ZrOS [P-4m2, tetragonal]; HSE06@PBE; calculated lowest direct bandgap: 3.022 eV
ordered AlSe0.75S0.25 [P3m1, trigonal], (0001)-plane biaxial strain: -1.5%, cell clamped out of plane; PBE+D3(BJ); calculated lowest direct bandgap: 2.361 eV
HfCrCN [Cm, monoclinic]; MACE-MPA-0 (machine-learned potential); E_f: -0.76 eV per atom
ReMoS3Se [P3m1, trigonal]; PBE+D3(BJ); a: 3.174 Å; unit-cell edge length c: 24.35 Å; ρ: 7.149 g/cm^3; average nearest-neighbor distance: 2.417 Å
Cu2AuI3 [P3m1, trigonal], +1.2% uniaxial deformation along [11-20]; DFT (PBEsol); a: 4.283 Å; unit-cell edge length c: 21.50 Å; ρ: 6.796 g/cm^3; average nearest-neighbor distance: 2.609 Å; shortest I nearest-neighbour distance: 2.578 Å; largest I–ligand distance in the first coordination shell: 2.790 Å
FeLiS2 [P-3m1, trigonal], [0001], [1-100] shear strain component = +5.4%; DFT-LDA; magnetic moment per atom: 0.24 μB/atom
ordered SnS0.5Se0.5 [R-3m, rhombohedral], 38% unlike-species pairs, R-3m ordering; PET-OMAD-S (machine-learned potential); energy difference ΔE with respect to the R-3m arrangement having 12% dissimilar-atom pairs: 0.213 meV per atom
ordered Si0.5Ge0.5 [P6_3/mmc, hexagonal]; DFT (PBEsol); compression modulus: 82 GPa
B1 CrN; DFT-LDA (remark: not the ground state); magnetic moment per atom: 0.69 μB/atom
fluorite-type CuAl2, (001)-plane biaxial strain: -1.5%; DFT (PBE); volume: 15.9 Å³/atom; vs observed: unstrained CuAl2 (I4/mcm): volume 14.96 Å³/atom (diffraction)
alpha-SnO [P4/nmm, tetragonal]; r²SCAN+rVV10; ρ: 6.511 g/cm^3; average nearest-neighbor distance: 2.222 Å; a: 3.800 Å; unit-cell edge length c: 4.757 Å; mean bond length between the Sn site and its 4 nearest neighbours: 2.222 Å; vs observed: density 6.446 g/cm³ (tetragonal), a = 3.8, c = 4.82 Å (B10 or B11 type)
ordered Hf0.5Ti0.5WO4 [P2/m, monoclinic]; DFT (PBEsol); DOS within ~0.4 eV of E_F: 0.524 states/eV per atom